Computed values

Crystal & Space group & System & experimental value & Functional & Remark & Result \\
\hline
AlInO6SnSr & R3 & - & - & r²SCAN & - & volume per atom 12.2 Å³ per atom \\
L21 MnRh2Sn & - & - & - & PBEsol & without LO-TO splitting & ω_max(Γ) 215 cm^-1 \\
Cl2CsHfI4Rb & Cm & - & - & LDA & - & hole effective mass m_h* harmonically averaged over directions 1.242 m₀; ΔE_mix vs. C2/m Rb2HfCl2I4 and C2/m Cs2HfCl2I4 1.776 meV atom⁻¹ \\
AsH & Ama2 & - & - & r2SCAN+D3(BJ) & without LO-TO splitting & ω_max(Γ) 2171 cm^-1 \\
PbSi3Sn4 & R3m & - & - & LDA & - & average DOS within approximately ±0.2 eV of the Fermi level 0.125 states/eV per atom; shear modulus (VRH average) 31.36 GPa; isotropic Young's modulus in the Voigt–Reuss–Hill (VRH) scheme 78.92 GPa; single-crystal elastic constant C11 97.09 GPa; single-crystal elastic constant C12 34.78 GPa; single-crystal elastic constant C13 28.09 GPa \\
33R-silicon carbide & R3m & (0001) in-plane biaxial strain of -1.5% & unstrained SiC (33R, R3m): a = 3.08, c = 83.1 Å; unstrained SiC (phase not stated): density 3.21 g/cm³ (300 K) & r²SCAN & - & a 3.032 angstrom; unit-cell parameter c 83.32 angstrom; theoretical density 3.312 g/cm³; mean NN distance 1.863 angstrom; shortest C–neighbor distance in the first coordination shell 1.863 angstrom; largest C–ligand distance in the first coordination shell 1.890 angstrom \\
Pt2RhAl & P4/mmm & - & - & optB86b-vdW & - & volume per atom 14.5 Å³ per atom \\
K2PbF2Cl2 & I4/mmm & - & - & PBEsol & - & electron effective mass m* 0.58 m₀ \\
In2Mg3Pd4 & P-3m1 & - & - & PET-MAD-S 1.6 (machine-learned potential) & without LO-TO splitting & ω_max(Γ) 287 cm^-1 \\
GaAsO4 (gallium arsenate) & I-4 & - & GaAsO4 (P3121): volume 13.61 Å³/atom (173 K, diffraction) & PET-OMAD-S (machine-learned potential) & - & volume per atom 16.4 Å³ per atom \\
Ga2Al2N3P & P3m1 & - & - & PBEsol & - & average DOS within approximately ±0.2 eV of the Fermi level 0.053 states/eV per atom \\
C15 Co2Zr & Fd-3m & ε_[001] = -0.8%, uniaxial & - & HISS & - & calculated E_g 0.00 eV \\
HfS6Ti2 & P-31m & - & - & r2SCAN+D3(BJ) & - & calculated E_g 0.50 eV \\
Zn2Sn2S3Se & R3m & - & - & PBEsol & - & volume per atom 22.9 Å³ per atom \\
Ga5In2P7 & R3m & - & - & HSE06 & - & calculated E_g 1.76 eV \\
NaCl-type gallium telluride & - & (001) in-plane biaxial strain of +1.5% & unstrained GaTe (C2/m): volume 29.94 Å³/atom (diffraction) & PET-MAD-S 1.6 (machine-learned potential) & - & volume per atom 25.7 Å³ per atom \\
MgHfIrZn & F-43m & - & - & HSE06 & - & ΔE_f -0.54 eV per atom \\
SrPbO3 & R-3 & on the lattice of BaPbO3 & unstrained SrPbO3 (Pnma): band gap 1.76 eV (optical) & r2SCAN+rVV10 & - & calculated smallest direct gap 1.819 eV \\
MgPb2S5Sn2 & R-3m & - & - & r²SCAN & - & volume per atom 24.1 Å³ per atom \\
IrTi3 & Immm & - & IrTi3 (Pm-3n): volume 15.64 Å³/atom (diffraction) & HSE06 & - & volume per atom 15.5 Å³ per atom \\
Ru2Ti & Fd-3m & lattice fixed to that of TiCo2 & - & WC & - & frequency of the lowest Γ-point optical mode (negative values denote imaginary frequencies) -143.8 cm^-1 \\
Ba4MgSe5 & R-3m & - & - & optB86b-vdW & - & calculated E_g 1.82 eV \\
MgMn3SSeTe2 & Pm & - & - & LDA & not the ground state & calculated E_g 0.00 eV \\
CdIn2Mg9 & P-3m1 & - & - & PBEsol & - & volume per atom 21.9 Å³ per atom \\
Ca4AlAs & P4/mmm & - & - & PET-OMat-S (machine-learned potential) & - & single-crystal elastic constant C44 13.16 GPa; Poisson's ratio (Voigt–Reuss–Hill average) 0.264; longitudinal sound velocity v_l (polycrystalline) 4.767 km s⁻¹; transverse wave speed c_T in a polycrystalline solid 2.700 km s⁻¹; Debye temperature (elastic) 280.3 K \\
La2ZnPtO6 & R-3 & - & - & r²SCAN & - & a 5.708 angstrom; unit-cell parameter c 13.31 angstrom; theoretical density 8.414 g/cm³; mean NN distance 2.097 angstrom \\
C2CoN2S2 & C2/m & - & ordered moment 3.018 μB (for Co, 1.5 K, powder neutron diffraction) & HSE06 & - & largest local spin magnetic moment μ_spin 2.575 μ_B \\
La3MgY2 & P4/mmm & ε_[110] = +1.5%, uniaxial & - & r²SCAN & doubtful: it relaxed to a cell whose proportions differ from the given one's by over 8%; without LO-TO splitting & ω_max(Γ) 208 cm^-1 \\
Cs2SrZn2Se2S2 & C2/m & - & - & PBEsol & - & calculated E_g 2.20 eV \\
In2SSc2 & R-3m & - & - & HSE06 & - & volume per atom 22.5 Å³ per atom \\
CoNiSn4 & R-3m & - & - & HSE12s & - & average DOS within approximately ±0.2 eV of the Fermi level 0.255 states/eV per atom; shear modulus (VRH average) 37.34 GPa; isotropic Young's modulus in the Voigt–Reuss–Hill (VRH) scheme 99.76 GPa; single-crystal elastic constant C11 154.4 GPa; single-crystal elastic constant C12 74.79 GPa; single-crystal elastic constant C13 83.98 GPa \\
BrCl3Sb4Se4 & Cm & - & - & r2SCAN+D3(BJ)-ATM & - & hole effective mass m_h* harmonically averaged over directions 0.953 m₀; ΔE_mix vs. P63mc SbSeCl and P63mc SbSeBr 0.740 meV atom⁻¹ \\